Task: estimate the PET-MAD-S 1.6 (machine-learned potential) result for ordered W0.6Mo0.4Si2 [Fmmm].
Answer: volume per atom 13.3 Å3/atom

Task: estimate the PBE+U result for KPbVO4 [Pnma].
Answer: volume per atom 17.3 Å3/atom

Task: estimate the DFT (PBEsol) result for BGa3Sb4 [P3m1].
Answer: volume per atom 25.6 Å3/atom

Task: estimate the DFT (r2SCAN) result for In2Al3P2As3 [R3m].
Answer: volume per atom 24.0 Å3/atom

In the lab, unstrained RuO2 (P42/mnm) shows a volume of 10.45 Å³/atom (diffraction).
Q: What does GFN1-xTB (tight binding) give for RuO2 [P42/mnm] (-1.2% biaxial strain in the (001) plane)?
A: The volume per atom is 10.4 Å3/atom.

In experiments on unstrained SZn (P63mc), the volume is 19.81 Å³/atom (diffraction).
Q: What does Stillinger-Weber (force field) give for hexagonal SZn (-1.2% (0001) biaxial strain)?
A: The volume per atom is 19.6 Å3/atom.

Q: What does rigid-ion Morse (force field) give for barium titanium tin oxide (Ba2TiSnO6) [Fm-3m] (under 4 GPa)?
A: The volume per atom is 13.1 Å3/atom.

When YTaO4 (P2/c) is measured, the volume is 12.22 Å³/atom (diffraction).
Task: estimate the SevenNet-l3i5 (machine-learned potential) result for yttrium tantalum oxide (YTaO4) [Cmmm].
Answer: volume per atom 13.7 Å3/atom

Q: What does DFT (LDA) give for AgCuAl intermetallic [P3m1] (under 3 GPa)?
A: The volume per atom is 13.8 Å3/atom.

Task: estimate the DFT (r2SCAN) result for Au2Ge [Fd-3m].
Answer: volume per atom 19.7 Å3/atom

Q: What does DFT (r2SCAN) give for Ge3Ni4Pt3Si [P3m1] (-0.8% (0001) biaxial strain)?
A: The volume per atom is 14.2 Å3/atom.

Q: What does EAM (force field) give for Pt3Ni3Al2 intermetallic [Pmmm] (+0.8% (001) biaxial strain)?
A: The volume per atom is 13.5 Å3/atom.

Q: What does RPBE+U give for ZnSiN2 [R3m]?
A: The volume per atom is 10.6 Å3/atom.

Q: What does MACE-MPA-0 (machine-learned potential) give for ordered K0.5Na0.5Ta0.5Nb0.5O3 [Pmmm] (-2.4% (100) biaxial strain)?
A: The volume per atom is 12.5 Å3/atom.

Task: estimate the rev-vdW-DF2 result for As2Cl2CrV [P-6m2].
Answer: volume per atom 17.9 Å3/atom

Experiment gives Li2W2O7 (P-1) a volume of 12.26 Å³/atom (diffraction).
Q: What does optB88-vdW give for lithium tungsten oxide (Li2W2O7) [P-1]?
A: The volume per atom is 12.4 Å3/atom.

Task: estimate the SevenNet-l3i5 (machine-learned potential) result for W3TiSi5 [Cm].
Answer: volume per atom 14.1 Å3/atom

Q: What does EAM (force field) give for Co10Pd5Ni intermetallic [Pm] (uniaxial [001] strain of +1%)?
A: The volume per atom is 12.5 Å3/atom.

Q: What does GFN1-xTB (tight binding) give for GeSi2N4 [Pm]?
A: The volume per atom is 11.8 Å3/atom.

Task: estimate the PET-OMat-S (machine-learned potential) result for langasite-type Ba3Ga3NbO14Si2.
Answer: volume per atom 14.9 Å3/atom

Q: What does PET-OMat-S (machine-learned potential) give for ordered HgS0.5Te0.5 [P-4m2]?
A: The volume per atom is 31.8 Å3/atom.

Q: What does PET-OMat-S (machine-learned potential) give for CuAu-ordered In0.5Ga0.5P (uniaxial [110] strain of +1.5%)?
A: The volume per atom is 23.7 Å3/atom.

Q: What does DFT (PBEsol) give for MgZn2Te3 [Imm2] (+3% biaxial strain in the (001) plane)?
A: The volume per atom is 30.3 Å3/atom.

Q: What does MACE-MPA-0 (machine-learned potential) give for magnesium zinc sulfide (MgZn2S3) [P3m1]?
A: The volume per atom is 21.2 Å3/atom.

Q: What does DFT (PBE) give for Ta3Al5 intermetallic [Pmmm]?
A: The volume per atom is 16.4 Å3/atom.

Measurements on ClLi (Fm-3m) find a volume of 17.00 Å³/atom (diffraction).
Q: What does DFT (PBE) give for B1 ClLi?
A: The volume per atom is 17.1 Å3/atom.

Task: estimate the DFT (r2SCAN) result for WMo3N2 [Cm] (-4.5% biaxial strain in the (001) plane).
Answer: volume per atom 11.7 Å3/atom

Task: estimate the DFT (PBE) result for ordered Hf0.25Zr0.75O2 [P1] (uniaxial [001] strain of -3%).
Answer: volume per atom 11.7 Å3/atom

Task: estimate the EAM (force field) result for CuAl3 intermetallic [Pm-3m].
Answer: volume per atom 15.6 Å3/atom

Task: estimate the SevenNet-0 (machine-learned potential) result for ordered Hf0.5Ti0.5NbO4 [Pm] (uniaxial [100] strain of -1.2%).
Answer: volume per atom 12.0 Å3/atom

Q: What does PET-OMAD-S (machine-learned potential) give for ordered CdBiS2I0.5Br0.5 [Cm] (+2.4% (001) biaxial strain)?
A: The volume per atom is 25.8 Å3/atom.

Q: What does DFT (LDA) give for tin sulfide (SnS2) [I4/m]?
A: The volume per atom is 26.5 Å3/atom.